Relaxed structures from a DFT study of W on La's site in La2O3 (Ia-3)

They can include metastable forms and reference structures, such as a clean host or a free molecule. Learned potentials proposed many of the starting structures, and made any amorphous part.

A periodic cell (La31O48W, charge +3), relaxed in r2SCAN with forces of up to 0.18 eV/Å left:
80
Lattice="0 0 -11.3787 0 11.3787 0 11.3787 0 0" pbc="T T T"
La 8.558 2.462 -11.331
La 2.85 3.172 -11.314
O 10.083 10.113 -10.635
O 4.153 1.472 -10.218
O 7.323 4.19 -10.239
O 1.578 7.244 -10.237
O 10.635 1.297 -10.117
O 1.26 10.627 -10.081
O 1.163 4.153 -9.907
O 6.87 7.296 -9.946
O 4.409 9.792 -9.948
O 7.242 1.145 -9.802
O 4.216 4.51 -9.798
O 9.945 6.973 -9.792
La 5.725 2.859 -8.854
La 0.049 8.551 -8.909
La 8.911 11.339 -8.56
La 3.17 0.068 -8.533
La 2.528 5.728 -8.524
La 8.22 5.712 -8.541
La 0.062 2.85 -8.208
La 5.664 8.537 -8.222
O 9.941 4.51 -7.299
O 4.214 6.877 -7.259
O 7.187 10.237 -7.327
O 1.47 1.165 -7.227
O 4.508 1.582 -7.166
O 6.876 4.12 -7.169
O 1.145 7.32 -7.182
O 10.23 9.8 -7.248
O 9.785 1.432 -6.972
O 1.584 4.215 -6.873
O 7.258 7.163 -6.881
O 4.081 9.945 -6.873
La 0.001 0.004 -5.694
La 5.688 0.003 -5.691
La 2.86 2.527 -5.654
La 8.536 3.16 -5.719
La 5.689 5.687 -5.692
La 11.377 5.682 -5.692
La 2.845 8.224 -5.664
La 8.515 8.847 -5.729
O 7.3 1.435 -4.511
O 4.117 4.215 -4.503
O 9.796 7.16 -4.517
O 1.587 9.947 -4.408
O 10.233 4.053 -4.191
O 4.502 7.257 -4.217
O 6.867 9.797 -4.222
O 9.907 10.216 -4.163
O 4.191 1.143 -4.058
O 1.143 1.582 -4.137
O 7.163 4.501 -4.123
O 1.431 6.871 -4.088
La 5.713 2.84 -3.164
La 11.306 8.528 -3.173
La 8.847 5.654 -2.863
La 8.204 11.305 -2.851
La 2.461 0.051 -2.822
La 3.153 5.668 -2.844
La 11.332 2.82 -2.465
La 5.651 8.522 -2.534
O 1.43 4.407 -1.592
O 7.157 6.867 -1.584
O 4.13 10.233 -1.581
O 10.215 7.22 -1.474
O 6.973 1.59 -1.436
O 4.506 4.084 -1.442
O 10.114 0.74 -1.303
O 0.75 10.078 -1.265
O 7.219 9.906 -1.163
O 9.794 4.132 -1.148
O 4.055 7.189 -1.147
O 1.3 1.264 -0.748
La 8.528 8.206 -0.075
W -0.001 0.001 -0.004
La 5.686 0.003 -0.003
La 5.685 5.687 0
La 11.377 5.686 0
La 2.82 8.914 -0.044

A periodic cell (La31O48W, charge +1, atomic moments summing to 1.9 μB), relaxed in r2SCAN with forces of up to 0.15 eV/Å left:
80
Lattice="0 0 -11.3787 0 11.3787 0 11.3787 0 0" pbc="T T T"
La 5.684 5.691 -11.377
La 8.588 2.442 -11.33
La 2.822 3.146 -11.338
O 10.006 10.071 -10.525
O 4.14 1.471 -10.216
O 7.306 4.212 -10.22
O 1.579 7.219 -10.241
O 10.415 1.415 -10.02
O 1.321 10.499 -10.036
O 1.166 4.15 -9.911
O 6.871 7.3 -9.938
O 4.444 9.805 -9.937
O 7.203 1.142 -9.794
O 4.216 4.512 -9.792
O 9.939 6.952 -9.797
La 0.047 8.606 -8.957
La 5.717 2.852 -8.861
La 3.146 0.044 -8.56
La 8.944 11.356 -8.598
La 2.513 5.726 -8.53
La 8.22 5.709 -8.546
La 0.032 2.819 -8.242
La 5.669 8.544 -8.223
O 9.934 4.513 -7.299
O 4.219 6.866 -7.263
O 7.168 10.221 -7.313
O 1.466 1.163 -7.237
O 4.503 1.587 -7.163
O 6.866 4.117 -7.162
O 1.146 7.315 -7.182
O 10.235 9.797 -7.23
O 9.793 1.442 -6.926
O 1.593 4.225 -6.866
O 7.265 7.16 -6.874
O 4.078 9.938 -6.872
La 5.692 0.002 -5.696
La 2.844 2.514 -5.654
La 8.544 3.162 -5.71
La 0.001 5.684 -5.689
La 5.693 5.692 -5.689
La 2.828 8.22 -5.68
La 8.524 8.862 -5.725
La 0.001 11.377 -5.696
O 7.304 1.44 -4.508
O 4.115 4.217 -4.516
O 9.79 7.155 -4.526
O 1.583 9.937 -4.453
O 1.136 1.576 -4.152
O 10.224 4.059 -4.2
O 4.504 7.262 -4.224
O 6.867 9.796 -4.22
O 9.91 10.219 -4.152
O 4.209 1.153 -4.076
O 7.158 4.505 -4.116
O 1.443 6.869 -4.084
La 5.705 2.827 -3.16
La 11.338 8.561 -3.139
La 8.863 5.663 -2.861
La 2.435 0.027 -2.781
La 3.155 5.663 -2.84
La 8.23 11.326 -2.818
La 5.665 8.518 -2.525
La 11.334 2.775 -2.427
O 1.436 4.43 -1.583
O 7.159 6.859 -1.584
O 4.176 10.232 -1.593
O 10.214 7.224 -1.47
O 6.936 1.574 -1.448
O 4.511 4.081 -1.447
O 0.963 9.965 -1.363
O 10.057 0.882 -1.348
O 4.066 7.166 -1.168
O 7.229 9.907 -1.16
O 9.793 4.162 -1.147
O 1.369 1.309 -0.856
La 8.559 8.235 -0.053
La 2.79 8.938 -0.052
La 5.685 0.004 -0.003
W 11.377 0.001 -0.001
La 11.377 5.687 0.001

A periodic cell (La31O48W, charge -1), relaxed in r2SCAN with forces of up to 0.12 eV/Å left:
80
Lattice="0 0 -11.3787 0 11.3787 0 11.3787 0 0" pbc="T T T"
La 8.489 8.164 -11.376
La 2.857 8.906 -11.366
La 2.807 3.106 -11.281
W 0.737 0.217 -11.103
O 7.319 4.17 -10.275
O 10.646 1.298 -10.155
O 4.316 1.523 -10.231
O 1.574 7.223 -10.197
O 1.19 4.188 -9.906
O 6.78 7.205 -9.926
O 9.42 9.593 -9.883
O 4.492 9.79 -9.912
O 7.311 1.143 -9.841
O 4.226 4.499 -9.783
O 9.918 6.723 -9.821
O 1.095 10.305 -9.744
La 5.78 2.814 -8.903
La 11.251 8.461 -8.847
La 3.116 0.117 -8.691
La 8.212 5.642 -8.566
La 2.529 5.72 -8.54
La 8.924 11.312 -8.546
La 0.134 2.749 -8.274
La 5.695 8.546 -8.214
O 9.944 4.509 -7.308
O 4.237 6.867 -7.266
O 7.161 10.239 -7.276
O 1.506 1.131 -7.183
O 4.517 1.586 -7.204
O 6.883 4.089 -7.155
O 1.167 7.274 -7.136
O 10.277 9.778 -7.058
O 9.89 1.468 -6.88
O 1.614 4.212 -6.873
O 7.296 7.146 -6.858
O 4.066 9.909 -6.872
La 0.029 0.004 -5.65
La 2.873 2.503 -5.69
La 8.572 3.153 -5.72
La 0.007 5.692 -5.721
La 5.699 5.682 -5.702
La 2.846 8.227 -5.675
La 8.538 8.86 -5.688
La 5.643 11.361 -5.731
O 7.242 1.452 -4.602
O 4.126 4.219 -4.532
O 9.837 7.199 -4.493
O 1.628 9.931 -4.371
O 10.212 4.164 -4.275
O 6.817 9.755 -4.277
O 1.21 1.595 -4.185
O 4.514 7.25 -4.244
O 4.225 1.161 -4.074
O 7.176 4.529 -4.129
O 1.442 6.865 -4.064
O 9.928 10.195 -4.086
La 5.714 2.841 -3.177
La 11.36 8.565 -3.116
La 8.863 5.703 -2.854
La 8.184 11.376 -2.897
La 2.515 0.048 -2.76
La 3.163 5.656 -2.832
La 11.325 2.902 -2.588
La 5.673 8.512 -2.538
O 9.667 1.477 -1.986
O 1.491 4.492 -1.56
O 7.113 6.795 -1.626
O 4.266 10.184 -1.634
O 4.503 4.051 -1.468
O 10.247 7.301 -1.463
O 6.817 1.565 -1.446
O 9.798 4.282 -1.152
O 4.059 7.148 -1.158
O 7.283 9.881 -1.19
O 1.154 10.122 -1.159
O 1.267 1.464 -1.072
La 8.663 2.409 -0.088
La 5.68 5.622 -0.022
La 0.029 5.693 -0.016
La 5.743 11.356 -0.015

A periodic cell (La31O48W, charge -3), relaxed in r2SCAN with forces of up to 0.16 eV/Å left:
80
Lattice="0 0 -11.3787 0 11.3787 0 11.3787 0 0" pbc="T T T"
La 8.506 8.197 -11.371
La 5.732 11.377 -11.356
La 2.753 3.072 -11.225
W 0.688 0.688 -10.692
O 4.319 1.527 -10.221
O 7.282 4.222 -10.247
O 1.578 7.248 -10.197
O 10.332 1.411 -10.132
O 1.243 10.331 -9.969
O 1.159 4.318 -9.852
O 6.801 7.253 -9.925
O 9.466 9.688 -9.929
O 4.517 9.847 -9.896
O 7.248 1.182 -9.801
O 9.927 6.804 -9.799
O 4.226 4.519 -9.747
La 5.742 2.843 -8.871
La 11.317 8.587 -8.907
La 3.071 0.156 -8.627
La 2.509 5.742 -8.537
La 8.223 5.672 -8.549
La 8.877 11.367 -8.533
La 0.155 2.754 -8.306
La 5.675 8.574 -8.214
O 9.89 4.561 -7.261
O 4.244 6.869 -7.257
O 7.151 10.244 -7.273
O 4.519 1.635 -7.155
O 1.13 7.277 -7.157
O 1.527 1.159 -7.06
O 6.869 4.121 -7.135
O 10.257 9.805 -7.089
O 9.844 1.481 -6.861
O 1.634 4.225 -6.859
O 7.272 7.166 -6.856
O 4.117 9.889 -6.814
La 8.572 3.165 -5.703
La 5.702 5.702 -5.677
La 11.374 5.664 -5.741
La 2.828 8.223 -5.707
La 8.536 8.865 -5.696
La 5.636 11.375 -5.713
La 0 0.025 -5.646
La 2.842 2.508 -5.636
O 7.254 1.454 -4.579
O 9.756 7.12 -4.559
O 1.58 9.927 -4.574
O 4.119 4.244 -4.51
O 6.819 9.757 -4.26
O 10.242 4.104 -4.226
O 4.522 7.271 -4.213
O 4.222 1.131 -4.099
O 1.183 1.577 -4.13
O 7.164 4.523 -4.108
O 1.451 6.801 -4.126
O 9.896 10.199 -4.094
La 5.671 2.83 -3.156
La 0.007 8.508 -3.181
La 8.196 0.008 -2.873
La 3.164 5.677 -2.806
La 8.863 5.684 -2.843
La 2.472 11.317 -2.792
La 11.364 2.844 -2.502
La 5.683 8.535 -2.515
O 9.687 1.448 -1.91
O 1.45 9.467 -1.691
O 7.119 6.821 -1.622
O 4.289 10.255 -1.575
O 6.805 1.58 -1.453
O 4.564 4.121 -1.491
O 1.479 4.516 -1.535
O 10.196 7.286 -1.484
O 7.287 9.895 -1.184
O 9.801 4.29 -1.122
O 4.103 7.152 -1.134
O 1.41 1.244 -1.047
La 8.587 2.471 -0.061
La 5.666 5.638 -0.006
La 0.024 5.731 -0.002
La 2.845 8.879 -0.01

A periodic cell (La31O48W, charge -2, atomic moments summing to 1 μB), relaxed in r2SCAN with forces of up to 0.21 eV/Å left:
80
Lattice="0 0 -11.3787 0 11.3787 0 11.3787 0 0" pbc="T T T"
La 8.488 8.164 -11.369
La 2.832 8.925 -11.361
La 2.768 3.042 -11.279
W 0.768 0.312 -11.029
O 7.318 4.175 -10.276
O 10.626 1.298 -10.2
O 4.357 1.543 -10.208
O 1.585 7.185 -10.202
O 1.179 4.188 -9.9
O 6.781 7.204 -9.92
O 9.424 9.607 -9.886
O 4.518 9.789 -9.913
O 7.319 1.141 -9.844
O 4.236 4.5 -9.767
O 9.914 6.729 -9.827
O 1.197 10.179 -9.769
La 5.78 2.812 -8.894
La 11.284 8.48 -8.866
La 3.079 0.119 -8.725
La 8.218 5.649 -8.566
La 2.536 5.711 -8.55
La 8.917 11.314 -8.54
La 0.15 2.749 -8.263
La 5.692 8.553 -8.211
O 9.946 4.525 -7.297
O 4.244 6.864 -7.266
O 7.165 10.246 -7.275
O 1.511 1.129 -7.167
O 4.531 1.598 -7.184
O 6.895 4.099 -7.147
O 1.178 7.275 -7.133
O 10.28 9.788 -7.061
O 9.893 1.475 -6.883
O 1.61 4.215 -6.87
O 7.304 7.154 -6.851
O 4.082 9.894 -6.848
La 2.877 2.504 -5.69
La 8.581 3.159 -5.713
La 0.007 5.706 -5.718
La 5.704 5.688 -5.702
La 2.848 8.23 -5.673
La 8.55 8.867 -5.686
La 5.636 11.364 -5.727
La 0.038 0.003 -5.648
O 7.253 1.454 -4.604
O 4.128 4.229 -4.537
O 9.84 7.208 -4.486
O 1.616 9.925 -4.387
O 10.213 4.175 -4.279
O 6.824 9.751 -4.275
O 1.203 1.605 -4.217
O 4.519 7.249 -4.243
O 4.236 1.175 -4.08
O 7.181 4.538 -4.126
O 1.442 6.873 -4.052
O 9.932 10.198 -4.078
La 5.712 2.845 -3.177
La 11.375 8.583 -3.094
La 8.182 11.377 -2.891
La 3.162 5.652 -2.821
La 8.875 5.704 -2.845
La 2.501 0.055 -2.736
La 11.343 2.888 -2.585
La 5.675 8.505 -2.53
O 9.664 1.475 -1.986
O 1.483 4.508 -1.56
O 7.119 6.788 -1.617
O 4.278 10.17 -1.65
O 6.809 1.563 -1.454
O 4.506 4.044 -1.475
O 10.244 7.306 -1.458
O 1.308 1.482 -1.192
O 9.793 4.28 -1.15
O 4.064 7.133 -1.165
O 7.287 9.882 -1.188
O 1.177 10.116 -1.177
La 8.654 2.411 -0.09
La 5.665 5.612 -0.015
La 0.031 5.686 -0.01
La 5.717 11.359 -0.017

A periodic cell (La31O48W, charge -2, atomic moments summing to 2 μB), relaxed in r2SCAN with forces of up to 0.12 eV/Å left:
80
Lattice="0 0 -11.3787 0 11.3787 0 11.3787 0 0" pbc="T T T"
La 8.492 8.171 -11.367
La 2.781 3.089 -11.291
W 0.714 0.318 -11.038
O 7.329 4.171 -10.261
O 10.631 1.305 -10.181
O 4.296 1.488 -10.241
O 1.606 7.195 -10.133
O 1.18 4.191 -9.907
O 6.795 7.205 -9.909
O 9.435 9.631 -9.894
O 4.5 9.795 -9.915
O 7.302 1.15 -9.836
O 4.24 4.489 -9.763
O 9.927 6.751 -9.835
O 1.233 10.216 -9.794
La 5.768 2.816 -8.896
La 11.287 8.492 -8.867
La 3.115 0.082 -8.66
La 8.223 5.65 -8.567
La 2.533 5.708 -8.535
La 8.888 11.306 -8.528
La 0.121 2.776 -8.262
La 5.683 8.541 -8.219
O 9.932 4.487 -7.326
O 4.245 6.862 -7.258
O 7.15 10.233 -7.272
O 1.499 1.135 -7.188
O 4.525 1.586 -7.191
O 6.87 4.097 -7.153
O 1.156 7.268 -7.147
O 10.256 9.782 -7.061
O 9.871 1.466 -6.89
O 1.59 4.191 -6.883
O 4.072 9.909 -6.866
O 7.299 7.144 -6.848
La 2.871 2.514 -5.681
La 8.552 3.151 -5.719
La 5.686 5.685 -5.682
La 11.37 5.691 -5.732
La 2.834 8.21 -5.686
La 8.545 8.85 -5.665
La 5.646 11.36 -5.714
La 0.017 11.368 -5.646
O 7.244 1.449 -4.595
O 4.104 4.242 -4.532
O 9.836 7.179 -4.5
O 1.609 9.904 -4.406
O 10.199 4.144 -4.286
O 6.824 9.76 -4.267
O 1.195 1.588 -4.219
O 1.44 6.816 -4.181
O 4.51 7.273 -4.225
O 4.226 1.169 -4.092
O 7.155 4.519 -4.123
O 9.928 10.202 -4.078
La 5.674 2.854 -3.172
La 0.04 8.502 -3.08
La 8.855 5.698 -2.853
La 8.195 11.374 -2.885
La 2.494 0.031 -2.776
La 3.113 5.736 -2.77
La 11.341 2.879 -2.579
La 5.68 8.513 -2.518
O 9.678 1.46 -1.951
O 1.493 4.455 -1.57
O 7.123 6.792 -1.62
O 4.253 10.213 -1.613
O 6.812 1.582 -1.45
O 4.503 4.067 -1.462
O 10.152 7.31 -1.486
O 1.385 1.481 -1.155
O 9.807 4.286 -1.167
O 7.278 9.886 -1.186
O 4.185 7.146 -1.113
O 1.201 10.198 -1.135
La 8.63 2.444 -0.102
La 0.083 5.764 -0.078
La 5.685 5.62 -0.017
La 2.784 8.841 -0.045
La 5.735 11.341 -0.005

A periodic cell (La31O48W, atomic moments summing to 0.8 μB), relaxed in r2SCAN with forces of up to 0.17 eV/Å left:
80
Lattice="0 0 -11.3787 0 11.3787 0 11.3787 0 0" pbc="T T T"
La 8.504 8.176 -11.377
La 2.868 8.863 -11.373
La 2.821 3.129 -11.299
W 0.686 0.206 -11.122
O 7.315 4.175 -10.278
O 10.709 1.274 -10.192
O 4.266 1.487 -10.237
O 1.581 7.215 -10.195
O 1.185 4.163 -9.896
O 6.791 7.214 -9.93
O 9.447 9.614 -9.893
O 4.466 9.791 -9.916
O 7.306 1.157 -9.836
O 4.219 4.494 -9.79
O 9.925 6.731 -9.81
O 1.156 10.319 -9.781
La 5.771 2.825 -8.907
La 11.259 8.47 -8.855
La 3.142 0.091 -8.62
La 8.207 5.647 -8.562
La 2.527 5.721 -8.531
La 8.905 11.308 -8.536
La 0.098 2.79 -8.24
La 5.697 8.535 -8.215
O 9.943 4.5 -7.303
O 4.235 6.868 -7.267
O 7.163 10.235 -7.28
O 1.498 1.152 -7.21
O 4.513 1.575 -7.209
O 6.876 4.085 -7.163
O 1.16 7.271 -7.14
O 10.268 9.78 -7.069
O 9.879 1.47 -6.885
O 1.59 4.199 -6.877
O 7.288 7.144 -6.863
O 4.066 9.92 -6.88
La 0.019 0 -5.662
La 2.877 2.511 -5.685
La 8.556 3.157 -5.711
La 0.002 5.698 -5.713
La 5.7 5.68 -5.698
La 2.844 8.218 -5.68
La 8.53 8.849 -5.687
La 5.658 11.363 -5.719
O 7.249 1.445 -4.586
O 4.119 4.22 -4.528
O 9.841 7.202 -4.487
O 1.624 9.928 -4.391
O 10.214 4.157 -4.266
O 6.818 9.759 -4.273
O 1.21 1.592 -4.194
O 4.511 7.255 -4.243
O 4.222 1.155 -4.084
O 7.17 4.523 -4.123
O 1.438 6.869 -4.069
O 9.927 10.196 -4.1
La 5.709 2.84 -3.179
La 11.352 8.56 -3.128
La 8.853 5.702 -2.853
La 8.197 11.37 -2.885
La 2.517 0.033 -2.804
La 3.164 5.663 -2.835
La 11.33 2.899 -2.583
La 5.676 8.517 -2.539
O 9.682 1.469 -1.963
O 1.494 4.494 -1.556
O 7.114 6.806 -1.623
O 4.242 10.205 -1.598
O 4.5 4.058 -1.465
O 10.254 7.298 -1.467
O 6.825 1.578 -1.44
O 4.065 7.152 -1.154
O 7.272 9.881 -1.185
O 1.318 1.443 -1.056
O 9.797 4.28 -1.15
O 1.19 10.145 -1.133
La 8.634 2.426 -0.102
La 5.687 5.628 -0.023
La 0.026 5.693 -0.015
La 5.761 11.354 -0.004

A periodic cell (La31O48W, atomic moments summing to 2.7 μB), relaxed in r2SCAN with forces of up to 0.12 eV/Å left:
80
Lattice="0 0 -11.3787 0 11.3787 0 11.3787 0 0" pbc="T T T"
La 2.809 3.131 -11.354
La 8.601 2.429 -11.346
O 9.944 10.004 -10.403
O 4.142 1.469 -10.221
O 7.304 4.215 -10.221
O 1.583 7.199 -10.241
O 10.398 1.435 -10.007
O 1.164 4.146 -9.913
O 6.864 7.296 -9.935
O 4.465 9.805 -9.935
O 1.375 10.401 -9.947
O 7.2 1.14 -9.796
O 4.221 4.518 -9.79
O 9.931 6.908 -9.805
La 0.029 8.603 -8.953
La 5.715 2.847 -8.875
La 3.131 0.035 -8.574
La 8.218 5.705 -8.55
La 8.948 11.346 -8.608
La 2.512 5.716 -8.532
La 0.03 2.81 -8.251
La 5.671 8.549 -8.225
O 9.932 4.513 -7.301
O 4.222 6.863 -7.264
O 7.162 10.217 -7.305
O 1.465 1.163 -7.236
O 4.518 1.594 -7.159
O 6.861 4.114 -7.164
O 1.162 7.303 -7.167
O 10.237 9.795 -7.204
O 9.8 1.449 -6.914
O 1.592 4.224 -6.861
O 7.263 7.159 -6.867
O 4.078 9.931 -6.87
La 5.687 0.003 -5.691
La 11.377 -0.001 -5.692
La 2.849 2.507 -5.666
La 8.542 3.163 -5.711
La 5.691 5.686 -5.689
La 11.375 5.691 -5.69
La 2.829 8.22 -5.672
La 8.531 8.866 -5.716
O 7.303 1.445 -4.515
O 4.109 4.22 -4.516
O 9.783 7.154 -4.521
O 1.574 9.931 -4.469
O 1.138 1.584 -4.178
O 10.214 4.074 -4.217
O 4.514 7.263 -4.226
O 6.858 9.785 -4.228
O 4.214 1.161 -4.076
O 7.157 4.515 -4.114
O 1.447 6.863 -4.082
O 9.91 10.217 -4.146
La 5.707 2.83 -3.165
La 11.345 8.566 -3.136
La 2.43 0.031 -2.775
La 3.162 5.676 -2.829
La 8.866 5.665 -2.849
La 8.243 11.341 -2.808
La 5.662 8.528 -2.515
La 11.345 2.778 -2.429
O 1.447 4.469 -1.579
O 7.154 6.86 -1.591
O 4.178 10.237 -1.585
O 6.913 1.576 -1.453
O 4.512 4.078 -1.453
O 10.215 7.233 -1.47
O 10.002 0.975 -1.436
O 0.977 9.944 -1.379
O 4.074 7.166 -1.161
O 7.23 9.907 -1.162
O 9.789 4.177 -1.142
O 1.431 1.374 -0.981
La 5.69 0.004 -0.003
W 11.377 -0.001 -0.002
La 5.687 5.686 -0.004
La 11.376 5.688 -0.005
La 8.57 8.246 -0.032
La 2.771 8.948 -0.038

A periodic cell (La31O48W, charge +2, atomic moments summing to 0.9 μB), relaxed in r2SCAN with forces of up to 0.16 eV/Å left:
80
Lattice="0 0 -11.3787 0 11.3787 0 11.3787 0 0" pbc="T T T"
La 8.578 2.442 -11.337
La 2.834 3.154 -11.328
O 10.051 10.091 -10.541
O 4.144 1.466 -10.22
O 7.32 4.199 -10.23
O 1.584 7.229 -10.24
O 10.534 1.327 -10.094
O 1.285 10.537 -10.054
O 1.161 4.145 -9.915
O 6.866 7.298 -9.941
O 4.418 9.796 -9.943
O 7.228 1.141 -9.796
O 4.213 4.512 -9.796
O 9.94 6.957 -9.799
La 5.722 2.854 -8.869
La 0.044 8.58 -8.938
La 8.932 11.326 -8.585
La 3.153 0.055 -8.547
La 2.512 5.724 -8.528
La 8.22 5.714 -8.546
La 0.054 2.835 -8.226
La 5.663 8.541 -8.222
O 9.939 4.511 -7.305
O 4.213 6.869 -7.262
O 7.175 10.228 -7.319
O 1.463 1.16 -7.236
O 4.511 1.584 -7.167
O 6.873 4.115 -7.167
O 1.149 7.319 -7.18
O 10.238 9.797 -7.229
O 9.791 1.437 -6.964
O 1.585 4.215 -6.868
O 7.26 7.163 -6.873
O 4.076 9.939 -6.871
La 5.686 0 -5.69
La 11.377 0.003 -5.691
La 2.852 2.513 -5.659
La 8.55 3.161 -5.713
La 5.689 5.687 -5.693
La 11.376 5.689 -5.695
La 2.834 8.221 -5.667
La 8.524 8.862 -5.728
O 7.302 1.439 -4.515
O 4.114 4.215 -4.508
O 9.794 7.164 -4.515
O 1.581 9.941 -4.424
O 1.141 1.583 -4.152
O 10.229 4.064 -4.201
O 4.506 7.258 -4.217
O 6.868 9.796 -4.218
O 4.199 1.151 -4.062
O 7.162 4.507 -4.121
O 1.437 6.866 -4.084
O 9.912 10.217 -4.149
La 5.713 2.833 -3.16
La 11.324 8.543 -3.154
La 8.86 5.656 -2.857
La 2.443 0.044 -2.8
La 3.154 5.668 -2.833
La 8.224 11.324 -2.834
La 5.653 8.526 -2.519
La 11.327 2.796 -2.447
O 1.434 4.418 -1.587
O 7.161 6.867 -1.585
O 4.151 10.239 -1.584
O 10.215 7.232 -1.468
O 6.956 1.581 -1.441
O 4.508 4.079 -1.444
O 10.092 0.84 -1.329
O 0.841 10.052 -1.289
O 4.062 7.178 -1.152
O 7.231 9.912 -1.163
O 9.793 4.152 -1.142
O 1.325 1.286 -0.844
La 8.543 8.225 -0.056
La 2.796 8.934 -0.052
La 5.69 0.001 -0.001
W 11.377 0 -0.002
La 0.002 5.691 -0.002
La 5.688 5.686 -0.001

A periodic cell (La31O48W, charge +3), relaxed in r2SCAN with forces of up to 0.17 eV/Å left:
80
Lattice="0 0 -11.3787 0 11.3787 0 11.3787 0 0" pbc="T T T"
La 5.73 0.018 -11.372
La 8.545 8.234 -11.366
La 2.899 8.91 -11.331
O 7.241 4.229 -10.201
O 1.595 7.242 -10.18
O 9.911 9.944 -10.197
O 3.74 1.243 -9.876
O 10.216 1.605 -9.92
O 1.139 4.149 -9.935
O 6.79 7.339 -9.915
O 7.129 1.185 -9.796
O 4.206 4.453 -9.79
O 9.91 6.893 -9.752
O 4.436 10.097 -9.711
O 1.821 10.491 -9.483
La 5.687 2.835 -8.839
La 0.009 8.52 -8.829
W 3.206 0.002 -8.538
La 2.52 5.693 -8.537
La 8.192 5.688 -8.537
La 8.882 11.377 -8.538
La 0.009 2.861 -8.245
La 5.683 8.541 -8.232
O 1.822 0.897 -7.597
O 4.435 1.28 -7.361
O 9.91 4.488 -7.316
O 4.207 6.921 -7.281
O 7.126 10.194 -7.275
O 6.789 4.041 -7.158
O 10.212 9.773 -7.152
O 3.729 10.137 -7.201
O 1.133 7.23 -7.138
O 9.912 1.433 -6.875
O 1.599 4.138 -6.895
O 7.243 7.15 -6.873
La 2.9 2.47 -5.739
La 8.542 3.146 -5.709
La 11.375 5.644 -5.679
La 5.674 5.7 -5.689
La 2.782 8.184 -5.696
La 8.534 8.828 -5.686
La 0.017 11.294 -5.687
La 5.726 11.362 -5.696
O 7.25 1.415 -4.588
O 4.082 4.187 -4.57
O 9.818 7.145 -4.518
O 1.611 9.898 -4.493
O 1.207 1.572 -4.339
O 4.242 1.135 -4.181
O 10.189 4.083 -4.241
O 4.497 7.293 -4.236
O 6.845 9.802 -4.228
O 7.138 4.507 -4.128
O 1.47 6.857 -4.133
O 9.955 10.232 -4.128
La 5.674 2.846 -3.188
La 0.005 8.522 -3.134
La 2.547 -0.001 -2.844
La 8.218 0 -2.843
La 3.167 5.689 -2.848
La 8.837 5.692 -2.847
La 0.012 2.861 -2.562
La 5.68 8.532 -2.508
O 9.959 1.151 -1.567
O 1.469 4.527 -1.558
O 7.138 6.87 -1.561
O 6.844 1.581 -1.466
O 4.499 4.09 -1.46
O 10.192 7.295 -1.453
O 4.246 10.241 -1.512
O 1.207 9.8 -1.357
O 1.609 1.48 -1.201
O 9.816 4.232 -1.177
O 4.081 7.194 -1.127
O 7.25 9.961 -1.106
La 0.019 0.077 -0.006
La 8.534 2.547 -0.006
La 2.785 3.194 -0.006
La 5.67 5.681 -0.002
La 11.37 5.733 -0.011

A periodic cell (La31O48W, charge +1), relaxed in r2SCAN with forces of up to 0.24 eV/Å left:
80
Lattice="0 0 -11.3787 0 11.3787 0 11.3787 0 0" pbc="T T T"
La 2.754 3.208 -11.364
La 5.658 5.715 -11.36
La 5.731 11.287 -11.364
La 8.508 8.231 -11.34
O 7.209 4.192 -10.207
O 1.595 7.287 -10.187
O 4.824 9.49 -10.172
O 9.92 9.948 -10.203
O 3.912 1.286 -10.147
O 10.186 1.632 -9.945
O 1.079 4.229 -9.936
O 6.915 7.188 -9.894
O 7.123 1.171 -9.797
O 4.191 4.472 -9.796
O 9.942 6.902 -9.721
O 1.856 10.728 -9.601
La 5.695 2.851 -8.898
La 0.008 8.53 -8.834
W 2.804 0.675 -8.738
La 8.88 0.011 -8.545
La 2.494 5.709 -8.525
La 8.195 5.681 -8.531
La 11.36 2.886 -8.263
La 5.657 8.545 -8.189
O 4.108 1.424 -7.495
O 1.506 1.039 -7.413
O 9.9 4.515 -7.276
O 4.2 6.783 -7.282
O 7.19 10.231 -7.309
O 6.772 3.992 -7.159
O 1.11 7.251 -7.157
O 10.228 9.787 -7.154
O 9.841 1.449 -6.867
O 1.555 4.192 -6.86
O 7.282 7.112 -6.843
O 4.383 9.644 -6.492
La 2.82 2.536 -5.667
La 8.535 3.148 -5.69
La 5.676 5.678 -5.689
La 11.353 5.688 -5.675
La 2.847 8.184 -5.664
La 8.524 8.844 -5.701
La 5.678 11.319 -5.741
La 11.353 11.325 -5.663
O 4.074 4.185 -4.551
O 7.282 1.46 -4.529
O 9.787 7.165 -4.51
O 1.563 9.914 -4.495
O 1.147 1.611 -4.292
O 4.213 1.181 -4.197
O 10.186 4.113 -4.224
O 4.53 7.2 -4.196
O 6.864 9.822 -4.246
O 7.134 4.508 -4.104
O 1.431 6.83 -4.053
O 9.93 10.227 -4.125
La 5.678 2.821 -3.169
La 11.375 8.538 -3.138
La 2.528 0.007 -2.866
La 8.209 0.009 -2.862
La 3.17 5.669 -2.839
La 8.822 5.707 -2.843
La 5.692 8.526 -2.556
La 11.362 2.887 -2.539
O 9.945 1.179 -1.581
O 7.125 6.868 -1.559
O 4.249 10.247 -1.639
O 6.85 1.56 -1.472
O 1.44 4.541 -1.55
O 4.501 4.086 -1.445
O 10.162 7.32 -1.441
O 1.174 9.845 -1.403
O 1.587 1.506 -1.217
O 9.783 4.264 -1.16
O 4.068 7.17 -1.176
O 7.297 9.927 -1.168
La 0.013 0.094 -0.039
La 8.503 2.538 -0.028
La 11.365 5.77 -0.02
La 2.95 8.884 -0.01
